DFT results

Compound, Space group, System, Functional, Remark, Result, expt.
Ti3CrN4, P4/mmm, "S_N (next to 1 Cr and 5 Ti), 1 in 16", r2SCAN, -, unit-cell parameter a 3.033 Å; c lattice constant 8.502 Å; average distance from the impurity site to the 6 nearest atoms 2.319 Å; volume change per atom 3.956 %, -
poitevinite (H2CuSO5), -, -, PBE+D3(BJ), -, unit-cell parameter a 5.014 Å; unit cell dimension b 5.226 Å; c lattice constant 7.646 Å, "a = 5.028, b = 5.15, c = 7.561 Å (single crystal, 100 K, single-crystal X-ray diffraction, on the paper's own axes)"
ZrTiPt2Si4, Pm, "Au_Pt (site 1 of 2), 25% Au", r2SCAN, -, unit-cell parameter a 4.790 Å; unit cell dimension b 3.623 Å; c lattice constant 7.405 Å; average distance from the impurity site to the 6 nearest atoms 2.725 Å; volume change per atom 2.005 %, -
WGeSi, C2/m, -, PBEsol, -, unit-cell parameter a 8.639 Å; unit cell dimension b 3.258 Å; c lattice constant 6.520 Å; ρ 11.12 g cm⁻³; mean nearest-neighbour distance 2.635 Å; β (conventional cell) 112.1 °, -
Si2CGe, R3m, -, PBEsol, doubtful, unit-cell parameter a 3.341 Å; c lattice constant 18.17 Å, -
SnGe2Sb2Te6, Cm, "Bi substituting for Ge (site 1 of 2), 1 in 6", r2SCAN+rVV10, -, unit-cell parameter a 7.442 Å; unit cell dimension b 4.303 Å; c lattice constant 21.50 Å; average distance from the impurity site to the 3 nearest atoms 3.038 Å; volume change per atom 1.606 %, -
tetragonal PbTiO3, -, -, PBEsol, -, unit-cell parameter a 3.875 Å; c lattice constant 4.190 Å; ρ 7.997 g cm⁻³; mean nearest-neighbour distance 1.999 Å; mean nearest-neighbour (NN) distance of titanium for a coordination number of 5 1.929 Å, "a = 3.904, c = 4.152 Å (tetragonal perovskite, 300 K), density = 7.9 g/cm³ (single crystal)"
GaAlAs2, Cm, -, r2SCAN, -, unit-cell parameter a 14.89 Å; unit cell dimension b 4.004 Å; c lattice constant 6.924 Å, -
YScInN3, P3m1, "Sr_Y, 1 in 4", PBEsol, -, unit-cell parameter a 3.335 Å; c lattice constant 8.026 Å; average distance from the impurity site to the 6 nearest atoms 2.483 Å; volume change per atom 1.769 %, -
Sc4S3Se3, -, "Cd_Sc (next to 4 S and 2 Se) in a sheet, 1 in 8", PBE, -, unit-cell parameter a 3.851 Å; unit cell dimension b 6.580 Å; thickness d from the bottommost to the topmost atom 6.415 Å; average distance from the impurity site to the 6 nearest atoms 3.042 Å; relative change in area per atom 0.927 %, -
cuprite-type Ag2O, Pn-3m, "F substituting for O, 1 in 8", LDA, -, unit-cell parameter a 4.684 Å; average distance from the impurity site to the 4 nearest atoms 2.157 Å; volume change per atom 2.924 %, -
CsCl-type MnZn, -, "Cd_Zn, 1 in 16", PBE, -, unit-cell parameter a 3.041 Å; average distance from the impurity site to the 8 nearest atoms 2.713 Å; volume change per atom 1.845 %, -
Ta2W3Ge2Si8, Fmm2, "Bi_Ge, 16.7% Bi", r2SCAN, -, unit-cell parameter a 4.638 Å; unit cell dimension b 23.16 Å; c lattice constant 8.040 Å; average distance from the impurity site to the 10 nearest atoms 2.769 Å; volume change per atom 1.736 %, -
Sc4HfZrO10, Pm, -, PBEsol, -, unit-cell parameter a 3.921 Å; unit cell dimension b 10.46 Å; c lattice constant 5.556 Å, -
TiSe2, -, "vanadium atom occupying a Ti lattice site in a sheet, 1 in 12", PBE, -, unit-cell parameter a 3.524 Å; thickness d from the bottommost to the topmost atom 3.117 Å; average distance from the impurity site to the 6 nearest atoms 2.536 Å; relative change in area per atom -0.896 %, -
Mo3Ru6Co, P3m1, "Cr_Mo (site 1 of 3), 16.7% Cr", PBEsol, -, unit-cell parameter a 2.700 Å; c lattice constant 21.42 Å; average distance from the impurity site to the 12 nearest atoms 2.665 Å; volume change per atom -1.335 %, -
La3InN, P4/mmm, "Bi_In, under -1.2% of biaxial strain in the (001) plane, 25% Bi", PBEsol, -, unit-cell parameter a 5.003 Å; c lattice constant 5.089 Å; average distance from the impurity site to the 12 nearest atoms 3.564 Å; volume change per atom -0.125 %, -
Ba2FeNbO6, P4/mmm, -, PBEsol, not the ground state, unit-cell parameter a 3.983 Å; c lattice constant 8.204 Å, -
Sr2CaF6, P-3m1, -, LDA, -, unit-cell parameter a 3.938 Å; c lattice constant 9.610 Å; ρ 4.237 g cm⁻³; mean nearest-neighbour distance 2.368 Å; shortest interatomic distance d_min 2.281 Å, -
δ-GaSe, -, "Fe_Ga (site 1 of 4), 12.5% Fe", PBE+D3(BJ), -, unit-cell parameter a 3.810 Å; c lattice constant 30.80 Å; average distance from the impurity site to the 4 nearest atoms 2.274 Å; volume change per atom -1.857 %, -
ScInN2, P4/mmm, "S_N (next to 2 In and 4 Sc), 1 in 16", PBE, -, unit-cell parameter a 3.290 Å; c lattice constant 4.720 Å; average distance from the impurity site to the 6 nearest atoms 2.513 Å; volume change per atom 3.818 %, -
HgZnS2, P3m1, -, PBEsol, -, unit-cell parameter a 3.948 Å; c lattice constant 6.579 Å, -
LiTiO2, I41/amd, -, r2SCAN, -, unit-cell parameter a 4.047 Å; c lattice constant 8.427 Å; ρ 4.178 g cm⁻³; mean nearest-neighbour distance 2.023 Å; shortest interatomic distance d_min 2.023 Å, "LiTiO2 (Fm-3m): density = 3.8 g/cm³ (powder, cubic, disordered Li and Ti)"
PtNiGeSi, Pmc2_1, -, PBEsol, -, unit-cell parameter a 3.485 Å; unit cell dimension b 5.879 Å; c lattice constant 5.463 Å; ρ 10.52 g cm⁻³; mean nearest-neighbour distance 2.367 Å; shortest interatomic distance d_min 2.333 Å, -
FeGa3, P4_2/mnm, -, PBE, -, unit-cell parameter a 6.266 Å; c lattice constant 6.566 Å; ρ 6.827 g cm⁻³; mean nearest-neighbour distance 2.382 Å; shortest interatomic distance d_min 2.366 Å, "a = 6.263, c = 6.556 Å (tP16)"
ScIn3Al2N6, P3m1, -, PBEsol, -, unit-cell parameter a 3.380 Å; c lattice constant 16.40 Å, -
Re2B, I4/mcm, -, LDA, -, unit-cell parameter a 5.457 Å; c lattice constant 4.531 Å; ρ 18.86 g cm⁻³; mean nearest-neighbour distance 2.310 Å; shortest interatomic distance d_min 2.266 Å, -
Mg3AsSb, Pm, "Sn substituting for As, 1 in 6", PBEsol, -, unit-cell parameter a 4.421 Å; unit cell dimension b 4.615 Å; c lattice constant 6.521 Å; average distance from the impurity site to the 6 nearest atoms 2.887 Å; volume change per atom 1.383 %, -
Pt3Li3ZnGe, Pmm2, -, LDA, -, unit-cell parameter a 4.206 Å; unit cell dimension b 5.481 Å; c lattice constant 4.700 Å; ρ 11.40 g cm⁻³; mean nearest-neighbour distance 2.581 Å; mean nearest-neighbour (NN) distance of germanium for a coordination number of 12 2.666 Å, -
Ti2Te2P, R-3m, -, r2SCAN+D3(BJ), -, unit-cell parameter a 3.627 Å; c lattice constant 28.69 Å; ρ 5.819 g cm⁻³; mean nearest-neighbour distance 2.591 Å; average interlayer distance d 9.565 Å, "a = 3.639, c = 28.488 Å (3R-Ta2CS2 type, hexagonal setting, powder X-ray diffraction)"
YSc2InN4, C2/m, -, PBEsol, -, unit-cell parameter a 10.85 Å; unit cell dimension b 3.277 Å; c lattice constant 5.621 Å; ρ 5.891 g cm⁻³; mean nearest-neighbour distance 2.272 Å; β (conventional cell) 99.49 °, -
In2CS, P3m1, under +1% of biaxial strain in the (0001) plane (on the ordered crystal's own axes), PBEsol, -, unit-cell parameter a 3.828 Å; c lattice constant 6.586 Å, -